Simulation summary

At the rev-vdW-DF2 level, TiMo2Se3Te3 [P3m1, No. 156] (with the lattice vectors of Zr2TiSe3Te3) shows a D(E) averaged from about 0.2 eV below to about 0.2 eV above E_F of 0.637 states/eV per atom. At the EAM (force field) level, CuCo2Zr3 [Cmmm, No. 65] shows an incompressibility of 127 GPa. At the PET-OMat-S (machine-learned potential) level, chromium dinitride [P63/mmc, No. 194] shows a C44 of 254.3 GPa, a Poisson's ratio (Hill) of 0.215, an isotropic aggregate V_P of 10.85 km/s, a transverse acoustic velocity v_T in polycrystalline form of 6.538 km/s and a Debye temperature Θ_D from the average sound velocity of 1081 K. According to AK13, KBaP [F-43m] (+2.4% biaxial strain in the (110) plane, other dimensions held) (remark: doubtful) has an orientationally averaged effective hole mass (harmonic average) of 2.034 mₑ. According to GGA-PBEsol, W2VSi6 [Immm, No. 71] (external pressure of 4 GPa) has a volume of 12.9 Å³/atom. At the r²SCAN level, Al2Pt2Lu [P4/nmm, No. 129] (+2% uniaxial strain parallel to [110]) shows a mean ε_trans of -0.647 %. At the SCAN level, HfMo2O8 [P-3m1] shows an orientationally averaged effective hole mass (harmonic average) of 4.425 mₑ. According to SevenNet-0 (machine-learned potential), Al4CuCo3 [P4/mmm, No. 123] has a formation energy of -0.53 eV/atom. According to PBEsol+DMFT, HfFePd6 [P4/mmm] (-1.6% biaxial strain in the (001) plane) has a largest screened d-shell local moment in the paramagnetic phase of 3.004 Bohr magnetons and a largest instantaneous d-shell magnetic moment of 3.106 Bohr magnetons. At the GGA-PBEsol level, calcium thioaluminate [I422, No. 97] shows a formation energy of -1.40 eV/atom. At the HSE06 level, Os3Ge [P63/mmc] shows a calculated energy band gap of 0.00 eV. At the GGA-PBEsol level, RbK2Cu3P2 [R-3m] (+0.75% uniaxial strain along [11-20]) shows an orientationally averaged effective hole mass (harmonic average) of 0.750 mₑ, an E(ε) − E(0) of 0.127 meV/atom and a uniaxial normal stress (compression negative) of 0.235 GPa. At the PET-OMat-S (machine-learned potential) level, Mn8Ge [I4/mmm, No. 139] (under biaxial strain of +1.6% in the (001) plane) shows an E(ε) − E(0) of 2.416 meV/atom and an average in-plane stress (tensile positive) of 1.846 GPa. At the GGA-PBEsol level, Cu2AlYO2Se2 [P4mm, No. 99] shows a calculated energy band gap of 0.00 eV. At the DD-r²SCANH level, silyl fluoride [P21/c, No. 14] (strained +0.75% in shear between [001] and [010]) shows a calculated lowest direct bandgap of 10.53 eV. According to r²SCAN, palladium monotelluride [F-43m, No. 216] has a D(E) averaged from about 0.2 eV below to about 0.2 eV above E_F of 0.793 states/eV per atom, a Hill-averaged shear modulus G_H of 3.41 GPa, an E_VRH of 10.07 GPa, a ΔE (vs. P63/mmc phase) of 188.3 meV/atom, a Poisson's ratio (Hill) of 0.478 and an isotropic aggregate V_P of 3.338 km/s. At the GFN1-xTB (tight binding) level, Ir7W [Fm-3m, No. 225] shows a volume of 15.3 Å³/atom. According to SCAN, Pb2CaO5 [P-1, No. 2] has a calculated energy band gap of 0.74 eV. According to LAK, WNbTa2Se8 [Pmm2, No. 25] (under biaxial strain of +4.5% in the (010) plane) has a D(E) averaged from about 0.4 eV below to about 0.4 eV above E_F of 0.534 states/eV per atom. At the r²SCAN+D3(BJ) level, XeF2 [I4/mmm] (remark: doubtful) shows a unit-cell edge length a of 4.213 angstrom. In experiments on it, a = 4.219, c = 6.991 Å (single crystal, 100 K, single-crystal X-ray diffraction). At the r²SCAN level, SnCu4Mg3 [I4/mmm, No. 139] shows an incompressibility of 84 GPa. At the PET-OMat-S (machine-learned potential) level, Zr4MoIr3 [I4/mmm] shows a C44 of 57.24 GPa, a Poisson's ratio (Hill) of 0.358, an isotropic aggregate V_P of 4.659 km/s, a transverse acoustic velocity v_T in polycrystalline form of 2.193 km/s and a Debye temperature Θ_D from the average sound velocity of 280.3 K. According to LDA, C22H19NOSe [P1, No. 1] (external pressure of 1 GPa) has a calculated lowest direct bandgap of 1.946 eV. According to r²SCAN, Hg2Zn2SeTe3 [P3m1] has a calculated energy band gap of 0.00 eV. According to GGA-PBEsol, ZnSr3O4 [Pm-3m, No. 221] has a formation energy of -2.29 eV/atom. At the GGA-PBEsol level, Ir2PtPd [P4/mmm] shows a Debye temperature Θ_D from the average sound velocity of 363.6 K. At the HSE06 level, SnPd2SrP [I4mm, No. 107] shows a D(E) averaged from about 0.2 eV below to about 0.2 eV above E_F of 0.304 states/eV per atom. At the r²SCAN level, Mn2AgSbTe4 [I-42m, No. 121] (remark: not the ground state) shows a formation energy of -0.26 eV/atom. According to vdW-DF3-opt1, TlGaSTe [P3m1] (+2% biaxial strain in the (0001) plane) has a volume of 29.2 Å³/atom. According to r²SCAN-L, InCoHf2 [P4/mmm, No. 123] (spin polarisation off) has a D(E) averaged from about 0.4 eV below to about 0.4 eV above E_F of 1.050 states/eV per atom. At the PET-OMat-S (machine-learned potential) level, In2AuTi3 [P4/mmm, No. 123] (under biaxial strain of -3% in the (001) plane) shows a volume of 17.9 Å³/atom. At the r²SCAN level, Ni6Al5Si [Cmmm] shows a volume of 11.6 Å³/atom.